Simulation summary

PET-OMAD-S+D3(BJ) (machine-learned potential) run on In₄AlP₄As [R3m], ε_biax = +1% in the (112̄0) plane finished: mean atomic volume = 24.5 A^3/atom
SCAN+rVV10 run on Cd₄CuO₅ [I4/m] finished: mean density of states in a window of roughly ±0.2 eV centred on E_F = 0.082 states/eV per atom, spin polarisation of the electronic states near the Fermi level = -87.33 %, largest single-site spin moment (m_max) = 0.685 μB
r²SCAN+rVV10 run on SrPbW₂Se₈ [I4̄] (remark: doubtful) finished: electron effective mass = 1.62 m_e
PBEsol run on Pt₂Al₃ [P3̄m1], [0001], [11̄00] shear strain component = +1.5% finished: mean density of states in a window of roughly ±0.2 eV centred on E_F = 0.174 states/eV per atom, energy relative to the unstrained structure = 0.915 meV per atom, shearing stress (τ) = 1.238 GPa
EAM (force field) run on Ti₃Ni₄ [I4/mmm] (remark: doubtful: it relaxed to a cell whose proportions differ from the given one's by over 8%) finished: mean atomic volume = 13.8 A^3/atom; vs measured: Ti3Ni4 (R-3): volume 13.03 Å³/atom (293 K, diffraction)
revTPSS run on Ba₅P₂OSe [P4/mmm] finished: electron effective mass = 0.30 m_e
r2SCAN run on Hf3NiO [Cmcm], on the lattice of Hf3NiN finished: mean density of states in a window of roughly ±0.2 eV centred on E_F = 0.628 states/eV per atom, Voigt–Reuss–Hill shear modulus = 85.80 GPa, polycrystalline Young's modulus (Hill) = 221.4 GPa, ν (Hill average) = 0.290, polycrystalline longitudinal sound velocity = 4.709 km s⁻¹, speed of sound (shear waves, polycrystal) = 2.559 km s⁻¹
r2SCAN run on MgMn₂GeO₆ [R3] finished: formation energy from the elements = -2.23 eV per atom
PBEsol run on HgCdSTe [R3m] finished: mean atomic volume = 29.7 A^3/atom
r2SCAN run on TiZr₃SSe₇ [P3m1], ε_biax = +2.4% in the (0001) plane finished: theoretical minimum direct band gap = 0.438 eV
LDA run on Zr₂PtNiSi₂ [R3m] finished: reciprocal of the direction-averaged inverse hole effective mass = 0.913 m_e
optB88-vdW run on La₂BiTe [Cmme], ε_biax = +1.5% in the (001) plane finished: mean density of states in a window of roughly ±0.4 eV centred on E_F = 0.585 states/eV per atom
PBEsol run on ZnMn₂SnO₆ [R3], ferromagnetic configuration finished: formation energy from the elements = -1.59 eV per atom
SevenNet-0+D3(BJ) (machine-learned potential) run on ScInGaAlSe₆ [R3] (remark: without LO-TO splitting) finished: highest Γ-point phonon frequency = 295 cm-1
SevenNet-0 (machine-learned potential) run on ZnCuAl₄O₈ [F4̄3m], at a pressure of 2 GPa finished: mean atomic volume = 9.7 A^3/atom
r2SCAN run on Sn₄N₂TeSe [P6̄m2] finished: mean atomic volume = 20.8 A^3/atom
MACE-MPA-0 (machine-learned potential) run on inverse spinel Mg₂TiO₄ [Imma], ε_biax = +1.5% in the (010) plane finished: mean atomic volume = 11.3 A^3/atom
rVV10 run on C₂H₆Mg [P2₁/c] finished: mean atomic volume = 8.5 A^3/atom
r2SCAN run on HfGaS2 [R-3m] finished: formation energy from the elements = -1.17 eV per atom
GW (G₀W₀@PBE) run on WTeO₆ [P3̄] finished: theoretical electronic band gap = 2.83 eV
HSE06 run on Zr₂AgAuZn₄ [Amm2] finished: theoretical electronic band gap = 0.00 eV
r2SCAN run on Sc₃SbIn₂F₁₄ [Imm2], at a pressure of 10 GPa finished: electron effective mass = 3.02 m_e
GFN1-xTB (tight binding) run on NbW₈ [I4/mmm], ε_biax = -1.5% in the (001) plane finished: mean atomic volume = 16.5 A^3/atom
PBE0 run on KSbTe₂ [R3m] finished: theoretical minimum direct band gap = 2.378 eV
MACE-MPA-0 (machine-learned potential) run on MgLaScO4 [Aem2] finished: formation energy from the elements = -3.24 eV per atom
PBEsol run on CoPt₃Ni₄ [Imm2], ε_biax = +2% in the (100) plane, all other strains zero finished: mean density of states in a window of roughly ±0.2 eV centred on E_F = 1.341 states/eV per atom, spin polarisation of the electronic states near the Fermi level = -66.28 %, largest single-site spin moment (m_max) = 1.950 μB, energy relative to the unstrained structure = 15.57 meV per atom, average in-plane stress (tensile positive) = 9.696 GPa
vdW-DF3-opt1 run on Bi2YS4Cl [C2/m], on the lattice of Bi2InS4Cl finished: electron effective mass = 0.24 m_e
r²SCAN-L run on ScCu₄Cd [F4̄3m] finished: formation energy from the elements = -0.22 eV per atom
PBEsol run on C₃H₉Br₂IS [C2/c], at a pressure of 2 GPa (remark: without LO-TO splitting) finished: highest Γ-point phonon frequency = 3095 cm-1
PBEsol run on Co3Ni2Cu [C2/m] finished: theoretical electronic band gap = 0.00 eV
r2SCAN run on Sc₂Bi₂TeSe [P4mm], ε_biax = +2% in the (100) plane finished: mean atomic volume = 26.7 A^3/atom
r2SCAN run on SiGe7 [P-4m2], at 6 GPa finished: reciprocal of the direction-averaged inverse hole effective mass = 0.118 m_e